compound, space group, case, observed, method, mean atomic volume [Å³ per atom]
ordered Ge0.5Si0.5C, P-4m2, "(001) biaxial strain, ε = -1.5%", -, DFT-PBE, 11.1
L10 PdPt, -, -, -, PET-MAD-S 1.6 (machine-learned potential), 15.1
ordered GaSe0.875S0.125, P3m1, -, -, PBE+D3(BJ), 24.1
CCrN2W2, Amm2, under uniaxial strain of -1% in the [100] direction, -, DFT-PBE, 9.6
BaSrZr2O6, Amm2, started as Cm, -, SevenNet-l3i5 (machine-learned potential), 15.1
Ag3Au3Sn2, P4mm, at a pressure of 10 GPa, -, DFT-PBEsol, 17.3
Ge2NbO6Zr, P4/mmm, -, -, DFT-PBEsol, 13.1
Ge3NiPd5, Amm2, "(001) biaxial strain, ε = -2.4%", -, SevenNet-l3i5 (machine-learned potential), 14.8
zinc-blende GaSb, F-43m, -, -, SevenNet-0 (machine-learned potential), 30.0
Ni3Cu3Sn2, R3m, -, -, PET-OMat-S (machine-learned potential), 13.6
Hg4ZnS2Se3, Imm2, -, -, DFT-PBEsol, 26.1
Li2TaNbO6, R3, +1.2% biaxial strain in the (0001) plane, -, PET-OMAD-S (machine-learned potential), 10.7
GaN, P63/mmc, -, GaN (P63mc): volume = 11.52 Å³/atom (diffraction), DFT-PBE, 10.0
InGaO3, R3c, +1% biaxial strain in the (10-10) plane, unstrained InGaO3 (P63/mmc): volume = 11.42 Å³/atom (diffraction), MACE-MPA-0 (machine-learned potential), 11.6
La2S2Te, I4/mmm, -, -, PBE+D3, 29.8
CrGe2MoS2, P2/m, "(001) biaxial strain, ε = +3%", -, DFT-PBEsol, 17.5
AlAs4GaIn2, Pmm2, -, -, DFT (LDA), 24.7
Sr2NbSnO6, I4/m, -, -, MACE-MPA-0 (machine-learned potential), 13.8
orthorhombic CaO3Ti, Pnma, -, "volume = 11.18 Å³/atom (298 K, diffraction)", DFT-PBEsol, 11.0
O6PbSrTi2, P4/mmm, -, -, rSCAN, 12.0
In2GaAlO6, R3, at 8 GPa, -, PBE+D3, 10.7
N2VW, P4/mmm, -, -, SevenNet-l3i5 (machine-learned potential), 9.6
AlGaInP3, P3m1, "(0001) biaxial strain, ε = -2%", -, GFN1-xTB (tight binding), 22.6
Sr3CrN3, P63/m, +2% uniaxial strain along [1-100], -, DFT-PBE, 20.1